DFT results

HSE12s run on Te (space group Pm-3m), at 1.5 GPa finished: volume per atom = 31 Å3/atom [experimental value: Te (P3221) at ambient pressure: volume 33.77 Å³/atom (diffraction)]
OFR2 run on Ge2Pb3Sn (space group I-4m2) finished: volume per atom = 33 Å3/atom
MACE-MPA-0 (machine-learned potential) run on MnNb8 (space group I4/mmm) finished: volume per atom = 17 Å3/atom
PBEsol run on As2Ba2Hg (space group Cmc2_1), under biaxial strain of -1.6% in the (001) plane finished: volume per atom = 31 Å3/atom
PBEsol run on Co2Cu3In5 (space group P3m1), pressurized to 12 GPa (remark: doubtful: the cells may be in different spin or electronic states, so their differences needn't come from the stated change) finished: volume per atom = 15 Å3/atom
r²SCAN+D3(BJ) run on Mg4Se2I3Br (space group Cm) finished: volume per atom = 27 Å3/atom
WC run on CuS4W (space group P2/c), pressurized to 4 GPa finished: volume per atom = 16 Å3/atom
BEEF-vdW run on AuRhTaZn (space group I-4m2) finished: volume per atom = 16 Å3/atom
MACE-MPA-0 (machine-learned potential) run on CrMn6Ti5 (space group Immm) finished: volume per atom = 13 Å3/atom
MEAM (force field) run on CoMnNi14 (space group Amm2) finished: volume per atom = 11 Å3/atom
SevenNet-0 (machine-learned potential) run on SiV6W (space group Pm-3) finished: volume per atom = 14 Å3/atom
PBEsol run on CdIn3Mg4 (space group P4/mmm) finished: volume per atom = 22 Å3/atom
PBEsol run on Ni3Ti-type Pt3Ti finished: volume per atom = 15 Å3/atom [experimental value: Pt3Ti (P-3m1): volume 14.61 Å³/atom (diffraction)]
r2SCAN run on monoclinic BaBiO3 (space group C2/m), uniaxial strain ∥ [001]: +3% finished: volume per atom = 17 Å3/atom [experimental value: unstrained BaBiO3 (C2/m): volume 16.35 Å³/atom (diffraction)]
SevenNet-l3i5 (machine-learned potential) run on AgCrZr2 (space group P4/mmm), under biaxial strain of +2% in the (001) plane finished: volume per atom = 19 Å3/atom
MACE-MPA-0 (machine-learned potential) run on Ga2Ir2Pb (space group P6_3/mmc) finished: volume per atom = 20 Å3/atom
PET-OMat-S (machine-learned potential) run on Cu2LaMgSb2 (space group P-3m1) finished: volume per atom = 22 Å3/atom
r2SCAN run on CuO8V3 (space group C2/m), under biaxial strain of +0.5% in the (010) plane (remark: doubtful) finished: volume per atom = 12 Å3/atom
PBEsol run on TaW6Cu (space group P4/mmm) finished: volume per atom = 16 Å3/atom
r2SCAN run on WNb2Ge2Si4 (space group C2/m) finished: volume per atom = 15 Å3/atom
SevenNet-0 (machine-learned potential) run on CaLaSSe (space group P4mm) finished: volume per atom = 26 Å3/atom
HSE06 run on CrMn3Mo2 (space group R-3m) finished: volume per atom = 12 Å3/atom
r²SCAN+rVV10 run on AlGa6PSb6 (space group Imm2), under biaxial strain of -1% in the (001) plane finished: volume per atom = 27 Å3/atom
r2SCAN run on D022 Al3Nb finished: volume per atom = 16 Å3/atom